AuAg9Bi2 in Cmmm; rSCAN (remark: doubtful: it includes the strain energy of another functional's geometry); heat of formation: 0.06 eV per atom
YScInN3 in No. 12; PBEsol; heat of formation: -1.23 eV per atom
Mo4SeS3Te4, 2D form; PET-MAD-S 1.6 (machine-learned potential); heat of formation: -0.55 eV per atom
Hf4TaNb3Re4 in No. 10; PBEsol; heat of formation: -0.30 eV per atom
BiSbTe3 in No. 160; LDA; heat of formation: -0.16 eV per atom
carobbiite (KF); r2SCAN (remark: doubtful: it includes the strain energy of another functional's geometry); heat of formation: -2.94 eV per atom; vs measured: formation enthalpy = -567 kJ/mol (298.15 K, National Bureau of Standards evaluated thermochemical data)
Cu2CdSnTe2S2 in No. 42; PBEsol+D3(BJ) (remark: doubtful: it includes the strain energy of another functional's geometry); heat of formation: -0.24 eV per atom
HfZrTi2Nb2N6 in No. 5; r2SCAN; heat of formation: -1.71 eV per atom
ferroelectric orthorhombic HfO2; SCAN (remark: doubtful: it includes the strain energy of another functional's geometry); heat of formation: -3.90 eV per atom; vs measured: HfO2 (monoclinic, P21/c): formation enthalpy = -1113 kJ/mol (298 K)
ZrTi2N3 in Immm; PBE; heat of formation: -1.69 eV per atom
InGa2Al3AsP5 in Cm; PET-OMat-S (machine-learned potential); heat of formation: -0.45 eV per atom
LaVN2F2 in No. 74; PET-MAD-S 1.6 (machine-learned potential); heat of formation: -2.36 eV per atom
Sn2Si4C5Ge in No. 8; LAK (remark: doubtful: it includes the strain energy of another functional's geometry); heat of formation: 0.46 eV per atom
Ge3As4 in P-43m; r2SCAN; heat of formation: -0.01 eV per atom
HfZrO4 in No. 50; LDA (remark: doubtful: it includes the strain energy of another functional's geometry); heat of formation: -3.84 eV per atom
GeSiO4 in C2221; PBE (remark: doubtful: it includes the strain energy of another functional's geometry); heat of formation: -2.09 eV per atom
Hf5Zr in No. 187; PBEsol; heat of formation: 0.02 eV per atom
Ga2Al2As3Bi in No. 6; PET-OMat-S (machine-learned potential); heat of formation: -0.22 eV per atom
NbW2S3Se3 in No. 8; PBE+D3(BJ); heat of formation: -0.85 eV per atom
Mo3Se2S4, sheet; PET-MAD-S 1.6 (machine-learned potential); heat of formation: -0.91 eV per atom
Al2Ga6PAs7 in No. 8; PBE; heat of formation: -0.39 eV per atom
orthorhombic MgSiN2 in Pna21; r2SCAN (remark: doubtful: it includes the strain energy of another functional's geometry); heat of formation: -1.33 eV per atom
TiTaC2 in P4/mmm; LDA (remark: doubtful: it includes the strain energy of another functional's geometry); heat of formation: -0.85 eV per atom
η-AuSn4 in No. 68; PBEsol; heat of formation: -0.09 eV per atom; vs measured: AuSn4 (phase not stated): formation enthalpy = -9.25 kcal/mol (298.15 K)